{"formula": "TiNb₅Sn₂", "sg": "P4̄m2", "xc": "r2SCAN meta-GGA", "computed band-gap energy [eV]": 0.00}
{"formula": "Co₄PtGa₅", "sg": "P4/mmm", "xc": "r2SCAN meta-GGA", "bulk modulus [GPa]": 187}
{"formula": "Sr₂AgCl₆", "sg": "P2₁/c", "xc": "r2SCAN+rVV10", "occupation n_4d per Ag atom": 9.5, "normalized first moment of the occupied Ag 4d projected density of states about the VBM [eV]": -3.31, "occupation n_3p per Cl atom": 5.7, "normalized first moment of the occupied Cl 3p projected density of states about the VBM [eV]": -2.13}
{"formula": "La4Rh3Au", "sg": "Pmm2", "xc": "r2SCAN meta-GGA", "color coordinate L*": 79, "CIE a*": -1, "CIE 1976 b* coordinate": 2, "CIELAB chroma": 2}
{"formula": "Mg8PtSn2", "sg": "Immm", "xc": "r2SCAN meta-GGA", "ΔEf [eV atom⁻¹]": -0.30}
{"formula": "Sc₄GeSe₃", "sg": "Cmmm", "xc": "r2SCAN meta-GGA", "elastic constant C44 [GPa]": 43.0, "elastic constant C55 [GPa]": 81.2, "elastic constant C66 [GPa]": 41.5}
{"formula": "LaPtAl₄", "sg": "Cmcm", "xc": "r2SCAN meta-GGA", "small-sphere absorption in water over the 400–700 nm range [μm²/μm³]": 15, "small-sphere absorption in water over the 700–1350 nm range [μm²/μm³]": 4.7}
{"formula": "BaRh₁₂P₆", "sg": "R3̄m", "xc": "r2SCAN meta-GGA", "Ba 5d PDOS at EF (states/eV/Ba atom)": 0.16, "Rh 4d PDOS at EF (states/eV/Rh atom)": 0.70, "P 3p PDOS at EF (states/eV/P atom)": 0.16}
{"formula": "BaScSb", "sg": "P4/nmm", "xc": "r2SCAN+rVV10", "imaginary part of the interband dielectric function at 3 eV": 9.9, "imaginary part of the interband dielectric function at 5 eV": 7.0}
{"formula": "Ba₂RhAuAs₂", "sg": "P6̄m2", "xc": "r2SCAN+rVV10", "ΔEf [eV atom⁻¹]": -0.96}
{"formula": "CrSn2F11", "sg": "Iba2", "xc": "r2SCAN+U", "Vzz(Cr) [×10²¹ V/m²]": 4.78, "electric field gradient asymmetry η at the chromium nucleus": 0.60, "magnitude of CQ(Cr) [MHz]": 17.3, "highest nuclear quadrupole resonance frequency of chromium [MHz]": 9.18, "Vzz(Sn) [×10²¹ V/m²]": -14.5, "electric field gradient asymmetry η at the tin nucleus": 0.35}
{"formula": "Ir₂Ga", "sg": "P2/m", "xc": "r2SCAN meta-GGA", "mean Ir Bader volume [Å^3]": 16.2, "mean Ga Bader volume [Å^3]": 9.8}
{"formula": "Cu3(PO4)2·H2O", "sg": "C2/c", "xc": "r2SCAN shifted to the HSE06 gap", "direct optical absorption onset E_onset at 1 μm⁻¹ [eV]": 3.75, "computed excess of the optical onset over the energy gap [eV]": 0.02, "direct optical absorption onset E_onset at 10 μm⁻¹ [eV]": 4.19, "direct contribution to the absorption coefficient at 589 nm [per μm]": 0.00, "ideal solar cell efficiency η (thickness L = 0.5 μm, direct absorption) [%]": 0.4}
{"formula": "LuCd₂SbO₆", "sg": "R3", "xc": "r2SCAN meta-GGA", "nearest-neighbour Sb–O distance [Å]": 1.98, "nearest-neighbour Lu–O distance [Å]": 2.17, "nearest-neighbour Cd–O distance [Å]": 2.21}
{"formula": "TlMnZrTe3", "sg": "Cmcm", "xc": "r2SCAN+rVV10", "Tl 6s PDOS at EF (states/eV/Tl atom)": 0.008, "Tl 6p PDOS at EF (states/eV/Tl atom)": 0.10, "Mn 3d PDOS at EF (states/eV/Mn atom)": 0.38, "Zr 4d PDOS at EF (states/eV/Zr atom)": 1.25, "Te 5s PDOS at EF (states/eV/Te atom)": 0.005, "Te 5p PDOS at EF (states/eV/Te atom)": 0.068}
{"formula": "Co₃Mn₃S₈", "sg": "R3̄m", "xc": "r2SCAN meta-GGA", "Co 3d PDOS at EF (states/eV/Co atom)": 0.31, "Mn 3d PDOS at EF (states/eV/Mn atom)": 0.39, "S 3p PDOS at EF (states/eV/S atom)": 0.22}
{"formula": "strontium hexafluoroplumbate", "sg": "Fm3̄m", "xc": "r2SCAN meta-GGA", "mean atomic volume [Å³/atom]": 22.4, "measured": "SrPbF6 (P42/mmc): volume = 15.20 Å³/atom (diffraction)"}
{"formula": "RbIrCdH₆", "sg": "P312", "xc": "r2SCAN meta-GGA", "average electron effective mass [m₀]": 1.10}
{"formula": "ordered YGa₀.₅Al₁.₅", "sg": "Pmm2", "xc": "r2SCAN meta-GGA", "color coordinate L*": 79, "CIE a*": -3, "CIE 1976 b* coordinate": 0.00, "CIELAB chroma": 3}
{"formula": "SrCaLaBiO₆", "sg": "P4̄n2", "xc": "r2SCAN meta-GGA", "density-of-states mass of conduction electrons [m₀]": 0.60, "effective density of states in the conduction band at 300 K [cm⁻³]": 1.2e+19, "energy difference between the first and second conduction bands [eV]": 0.48, "hole mass [m₀]": 4.5, "density-of-states mass md* for holes [m₀]": 14, "valence band effective density of states Nv at 300 K [cm⁻³]": 1.3e+21}
{"formula": "Pd₂Tl", "sg": "Pnma", "xc": "r2SCAN meta-GGA", "reflectivity at 450 nm [%]": 53, "reflectivity at 550 nm [%]": 57, "reflectivity at 633 nm [%]": 62, "reflectivity at 650 nm [%]": 63}
{"formula": "Cs₂Bi₂PaTe₆", "sg": "C2/m", "xc": "r2SCAN+rVV10", "average electron effective mass [m₀]": 2.50}
{"formula": "Ba₂ZrO₃", "sg": "Immm", "xc": "r2SCAN meta-GGA", "nearest-neighbour Zr–O distance [Å]": 2.09, "nearest-neighbour Ba–O distance [Å]": 2.74}
{"formula": "ZrCoGe₃", "sg": "Pbcm", "xc": "r2SCAN meta-GGA", "Vzz(Zr) [×10²¹ V/m²]": -3.06, "electric field gradient asymmetry η at the zirconium nucleus": 0.59, "magnitude of CQ(Zr) [MHz]": 13.0, "highest nuclear quadrupole resonance frequency of zirconium [MHz]": 3.68, "Vzz(Co) [×10²¹ V/m²]": -1.25, "electric field gradient asymmetry η at the cobalt nucleus": 1}